DFT results

Q: What does PET-OMat-S (machine-learned potential) give for IrSi in Pm-3m?
A: The volume per atom is 13.5 Å^3/atom.
Measurements on IrSi (Pnma) find a volume of 13.99 Å³/atom (diffraction).